Task: estimate the DFT-PBEsol result for NbIrCo [P6_3/mmc] (ε = +3.6% along [11-20], all other strain components zero).
Answer: lowest optical phonon frequency at Γ (imaginary shown as negative) 77.15 cm^-1

Q: What does HISS give for SrLi2GeS2Se2 [C2]?
A: The V/N is 22.4 A^3/atom.

Task: estimate the HSE06+BSE result for SrPbTi2SnO8 [Cm] (same cell size and shape as SrCaTi2SnO8).
Answer: E_B of the lowest-lying direct exciton 0.584 eV and n_BSE(589 nm) 2.324

Task: estimate the rev-vdW-DF2 result for Au2H2SeS [Cm] (remark: doubtful: it includes the strain energy of another functional's geometry).
Answer: alloy formation enthalpy from the Aem2 parent compounds AuHS and AuHSe 5.076 meV atom⁻¹

Q: What does optPBE-vdW give for Ba4SiGeS4Se4 [Pm] (-0.75% uniaxial strain along [010])?
A: The theoretical E_gap is 2.16 eV.

Task: estimate the DFT-HSE06 result for MgSnPbAs2 [Cm].
Answer: V/N 25.6 A^3/atom

Q: What does DFT-PBEsol give for Hf3ZrIn2C2 [P3m1]?
A: The bulk elastic modulus is 137 GPa.

Experimentally, SiC (R3m) has a volume of 10.33 Å³/atom (diffraction).
Task: estimate the GFN1-xTB (tight binding) result for carborundum (SiC) [I2_12_12_1].
Answer: V/N 11.6 A^3/atom